Simulation summary

Crystal & Space group & System & expt. & Theory & Result \\
\hline
lanthanum nickel germanide La2Ni2Ge & Immm, #71 & - & - & r2SCAN meta-GGA & elastic modulus 69 GPa \\
(NO)(BrF4) & I4cm & - & - & r2SCAN+rVV10 & calculated density 3.09 g/cc; decomposition energy (negative if stable) -25 meV per atom; atomisation energy per atom 2.63 eV atom⁻¹ \\
lanthanum manganese silicide LaMn2Si2 & I4/mmm, #139 & - & volume = 18.03 Å³/atom (diffraction) & r2SCAN meta-GGA & mean atomic volume 18.5 A^3/atom \\
intermetallic Pu3Co & Cmcm, #63 & no spin & - & r2SCAN meta-GGA & mean atomic volume 16.6 A^3/atom \\
nickel tin antimonide Ni4SnSb12 & Im-3, #204 & - & - & r2SCAN meta-GGA & calculated density 7.61 g/cc; decomposition energy (negative if stable) 74 meV per atom; atomisation energy per atom 3.13 eV atom⁻¹; total density of states (TDOS) at EF 0.55 per eV per atom \\
intermetallic FeNiPt6 & P4/mmm, #123 & - & - & PBEsol+DMFT at 600 K with a fixed double counting, paramagnetic & PM-state E_gap (DMFT) 0.0 eV; maximum root-mean-square z component of the instantaneous local moment in DMFT 3.10 μB; long-lived local magnetic moment (DMFT) 2.96 μB \\
intermetallic Sc3CuGa2 & P-3m1, #164 & - & - & r2SCAN meta-GGA & heat of formation -0.54 eV atom⁻¹ \\
Ta3NiB3 & Cmcm & (131) surface, no spin & - & r2SCAN meta-GGA & E_surf 3.50 J m⁻² \\
sodium vanadium oxide Na4VO4 & P-1, #2 & - & - & r2SCAN meta-GGA & largest atom-resolved magnetic moment 0.68 μB; μ0M 0.00 T; lowest energy among non-FM spin configurations, referenced to FM -2 meV per magnetic atom \\
strontium yttrium fluoride SrY2F8 & C2/m, #12 & - & - & G0W0 with spin-orbit coupling & calculated Eg 11.52 eV \\
SrPd2In & P63/mmc & (11-24) surface & - & r2SCAN meta-GGA & work function Φ 3.44 eV \\
copper aluminum telluride (CuAlTe2) & I-42d, #122 & - & - & HSEsol & net magnetic moment μ 0.00 μB/atom \\
Al2GeTe & I-42d, #122 & - & - & r2SCAN+rVV10 & net magnetic moment μ 0.00 μB/atom \\
Ba2NdRuO6 & C2/m & - & - & r2SCAN meta-GGA & heat of formation -2.66 eV atom⁻¹ \\
Ba2(CN2)Cl2 & C2/m, #12 & - & - & derived from diffusion Monte Carlo on cohesion (with LDA's fixed nodes) and from the RPA on formation and cohesion (on r2SCAN's orbitals) & RPA underestimation of the cohesive energy 0.22 eV atom⁻¹ \\
wurtzite-derived Mg2PN3 & - & - & - & AFQMC on cohesion (with the RPA's size correction) & atomisation energy per atom calculated with AFQMC 4.65 eV atom⁻¹; fraction of the cohesive energy due to electron correlation 43 % \\
KAg2Cl3 & Immm & - & - & r2SCAN+rVV10 & bulk elastic modulus 30 GPa \\
Ni3(AsO4)2 & Cmce & - & - & r2SCAN+DMFT at 600 K & magnetic-ion PDOS normalized to the total DOS at the poorer DMFT gap edge (0 when the gap is absent or determined by a wide band) 0.00 % \\
CoV2F9 & P-3m1 & - & - & r2SCAN meta-GGA & net magnetic moment μ 0.00 μB/atom \\
Ge(SeO3)2 & P21/c & - & - & r2SCAN meta-GGA & heat of formation -1.12 eV atom⁻¹ \\
MnNiAl2 & P4/mmm & - & - & r2SCAN meta-GGA & heat of formation -0.49 eV atom⁻¹ \\
intermetallic Mn5Co2 & R-3m, #166 & (10-14) facet & - & r2SCAN meta-GGA & E_surf 2.23 J m⁻² \\
lithium manganese germanide LiMnGe & F-43m, #216 & double counting: fixed, bands: r2scan, kelvin: 600 & - & r2SCAN+DMFT at 600 K with a fixed double counting & magnetic-ion PDOS normalized to the total DOS at the poorer DMFT gap edge (0 when the gap is absent or determined by a wide band) 0.00 %; DMFT lasting moment m averaged over the Mn sites 3.50 μB \\
scandium iron germanide ScFe4Ge2 & P42/mnm, #136 & - & - & r2SCAN meta-GGA & calculated density 6.91 g/cc; decomposition energy (negative if stable) 74 meV per atom; atomisation energy per atom 4.58 eV atom⁻¹; total density of states (TDOS) at EF 0.62 per eV per atom \\
intermetallic Ti3MoRh & Cmcm, #63 & - & - & the RPA on a reaction (on r2SCAN's orbitals) & RPA energy released on H2 uptake 1.50 eV per molecule \\
chalcopyrite cadmium tin diarsenide & - & - & - & r2SCAN+rVV10 & bulk elastic modulus 58 GPa \\
BiInS2 & P21/m & - & - & r2SCAN+rVV10 & calculated density 6.24 g/cc; decomposition energy (negative if stable) 26 meV per atom; atomisation energy per atom 3.37 eV atom⁻¹; total density of states (TDOS) at EF 0.13 per eV per atom \\
titanium iron cobalt silicide TiFeCoSi & F-43m, #216 & - & saturation moment per atom = 0.3108 μB (magnetometry) & r2SCAN meta-GGA & largest atom-resolved magnetic moment 1.18 μB; μ0M 0.00 T; absolute DOS spin polarization at EF 0.00 %; lowest energy among non-FM spin configurations, referenced to FM -32 meV per magnetic atom \\
zirconium titanium germanide ZrTi2Ge & Cmcm, #63 & (131) facet & - & r2SCAN meta-GGA & work function Φ 4.26 eV \\
Ca5Te4S & Immm & - & - & r2SCAN meta-GGA & shear modulus of elasticity 29 GPa; elastic modulus 70 GPa \\
double perovskite Mn2FeSbO6 & - & - & - & r2SCAN meta-GGA & calculated Eg 0.55 eV \\
barium iron niobium oxide Ba3FeNb2O9 & P-3m1, #164 & - & - & r2SCAN meta-GGA & mean atomic volume 13.7 A^3/atom \\